DFT results

At the RS-DDH level, orthorhombic ordered Mg0.75Cd0.25O (space group Imm2) (cell parameters taken from Mg3ZnO4) shows a computed smallest valence-to-conduction band gap at the same k-point of 4.990 eV.
At the r²SCAN+SOC level, tetragonal MgCdSn2P4 (space group I-4) shows an average volume per atom of 25.2 A^3/atom.
In the lab, TiPtAl (P63/mmc) shows a = 4.393, c = 5.484 Å (single crystal, single-crystal X-ray diffraction). At the r²SCAN level, hexagonal TiPtAl (space group P63/mmc) shows a lattice parameter along the a axis of 4.407 angstrom, a c of 5.441 angstrom, a density of 9.796 g/cm3, a mean NN distance of 2.603 angstrom, a smallest first-neighbour distance of aluminum of 2.544 angstrom and a longest center-to-vertex distance in the Al coordination polyhedron of 2.885 angstrom.
At the PET-OMat-S (machine-learned potential) level, hexagonal HgMoN2 (space group P63mc) shows an average volume per atom of 12.9 A^3/atom.
According to PBEsol, orthorhombic Sr4SiGeO8 (space group F222) has a formation energy of -2.82 eV/atom.
At the PBEsol level, rhombohedral SbTlF6 (space group R-3) (remark: doubtful) shows a lattice parameter along the a axis of 6.357 angstrom.
At the r²SCAN level, CoAuCu (space group P3m1) (+3% biaxial strain in the (11-20) plane, other dimensions held) shows a computed band-gap energy of 0.00 eV.
According to rVV10, SnCl2 (space group C2/m) (+2.4% biaxial strain in the (100) plane, other dimensions held) (remark: without LO-TO splitting) has a maximum zone-center phonon frequency (no LO-TO splitting) of 223 1/cm.
At the r²SCAN-L level, tetragonal Ga2AlP2As (space group I-4m2) shows a harmonic average of the effective mass of holes over crystal directions of 0.251 m0.
At the r²SCAN+D3(BJ)-ATM level, tetragonal Zr2TiSb (space group P4/mmm) shows a formation energy of -0.46 eV/atom.
Experimentally, unstrained GeO2 (P42/mnm) has an electronic permittivity of 4.1 (in the basal plane). Experimentally, unstrained GeO2 (amorphous) has a refractive index of 1.603 (at 656 nm). At the r²SCAN level, alpha-cristobalite GeO2 (uniaxially strained by +2.25% along [100]) shows a softest optical mode frequency at q = 0 (negative if unstable) of 69.49 1/cm, an average high-frequency dielectric constant of 2.748 and an orientationally averaged refractive index in the long-wavelength limit of 1.658.
At the LDA+U+SOC level, cubic ErPtBi (space group F-43m) ((001) in-plane biaxial strain of +2%) shows a maximum local spin moment of 2.799 Bohr magnetons.
According to PBEsol, trigonal Cs2La2SSe3 (space group P3m1) ((0001) in-plane biaxial strain of +1.5%) has a static dielectric constant of 13.1.
At the SOGGA level, monoclinic Hf4Al2Si3Ge (space group Cm) shows a formation energy of -0.72 eV/atom.
As measured, BaSi2 (P-3m1) has a volume of 25.20 Å³/atom (diffraction). According to MS0, trigonal BaSi2 has an average volume per atom of 25.6 A^3/atom.
According to r²SCAN, tetragonal Cs2ZnO2 (space group I4/mmm) has an average lattice thermal conductivity at room temperature of 1.112 W m⁻¹ K⁻¹, a lattice thermal conductivity κ⊥ (normal to c) at room temperature of 1.003 W m⁻¹ K⁻¹, a c-axis component of the lattice thermal conductivity tensor at room temperature of 1.331 W m⁻¹ K⁻¹ and an isotopically pure lattice thermal conductivity κ_pure at room temperature, averaged over x, y and z of 1.113 W m⁻¹ K⁻¹.
According to r²SCAN+rVV10, Hf3Zr3Rh4Cu2 (space group I4/mmm) has a formation energy of -0.61 eV/atom.
At the PBEsol level, monoclinic TaAu5 (space group C2/m) (at 3 GPa) shows an average volume per atom of 16.8 A^3/atom.
According to rVV10, trigonal ZrHfS3Te (space group P3m1) has a softest optical mode frequency at q = 0 (negative if unstable) of 17.97 1/cm.
According to PBEsol, orthorhombic Na2CuBi (space group Cmcm) has a formation energy of -0.16 eV/atom.
At the r²SCAN level, orthorhombic FrAuS (space group Cmcm) shows a static dielectric constant of 8.2.
At the PET-OMat-S (machine-learned potential) level, rhombohedral Sc2Co3Al (space group R-3m) shows an average volume per atom of 14.3 A^3/atom.
According to HSE12s, cubic NbMnRuIr (space group F-43m) ((111) in-plane biaxial strain of +0.5%) has an average volume per atom of 15.1 A^3/atom.
At the rev-vdW-DF2 level, tetragonal YAgAu2 (space group I4/mmm) shows a density of states N(E) averaged over approximately EF ± 0.2 eV of 0.492 states/eV per atom and a ⟨vF⟩ of 7.340 10⁵ m/s.